With PET-OMat-S (machine-learned potential), we obtain for TaCuCo4 (#216) a shear modulus (Hill average) of 78.50 GPa, a Young's modulus (Hill average) of 207.1 GPa, an elastic constant C11 of 281.6 GPa, an elastic constant C12 of 145.4 GPa, an elastic constant C44 of 86.32 GPa and a Poisson's ratio (Hill average) of 0.319. With HSE06, we obtain for HfZrCo2As2 (#115) a density of 9.327 g/cm³, a mean distance to the nearest neighbour of 2.495 Å, a lattice constant a of 4.075 Å, a lattice constant c of 5.763 Å and a mean distance from the Co site to its 8 nearest neighbours of 2.495 Å. With HSE06, we obtain for Mg3RhGa2 (#71) (remark: doubtful: it relaxed to a cell whose proportions differ from the given one's by over 8%; without LO-TO splitting) a top optical phonon of 290 cm-1. With PBEsol, we obtain for SrAg2S2 (#139) (remark: without LO-TO splitting) a top optical phonon of 271 cm-1. With PBEsol, we obtain for Rh3Co2 (#139) a calculated band gap of 0.00 eV. Calculations on WSi (#198) (same cell size and shape as CrSi) with MACE-MPA-0 (machine-learned potential) (remark: without LO-TO splitting) yield a top optical phonon of 507 cm-1. With PBEsol, we obtain for LaYCo (#71) (at p = 6 GPa) (remark: without LO-TO splitting) a top optical phonon of 208 cm-1. With PBEsol, we obtain for BeAl2SiAs4 (#121) an elastic Debye temperature of 415.5 K. Calculations on Cs4OBrI (#107) with PBEsol yield an energy of formation of -1.49 eV/atom. Calculations on Mg2Pb2SnS5 (#160) (ε_[0001] = +1.2%, uniaxial) with r2SCAN yield a calculated band gap of 0.47 eV. With r2SCAN, we obtain for Ca2O2Cl3 (#12) (-3% axial strain along [100] at fixed cross-section) (remark: without LO-TO splitting) a top optical phonon of 1158 cm-1. Calculations on Li4OCl2 (I4/mmm) with LDA yield an elastic constant C33 of 87.16 GPa, an elastic constant C44 of 30.23 GPa, a Poisson's ratio (Hill average) of 0.240, a longitudinal speed of sound in a polycrystal of 6.487 km/s, a transverse speed of sound in a polycrystal of 3.794 km/s and an elastic Debye temperature of 542.8 K. With MS0, we obtain for Zr2AuB2 (Cmmm) a density of states within about 0.2 eV of the Fermi level of 0.457 states/eV per atom. Calculations on Ba2Ca4P2SbAs (#107) with r2SCAN yield an energy of formation of -1.24 eV/atom. With r2SCAN, we obtain for SrGa4O7 (#15) (ε_[010] = -0.75%, uniaxial) a volume of 14.2 Å³/atom. As measured, unstrained SrGa4O7 (C2/c) has a volume of 14.11 Å³/atom (diffraction). Calculations on In2Al2N3As (#35) (at p = 1.5 GPa) with PBEsol yield a volume of 15.2 Å³/atom.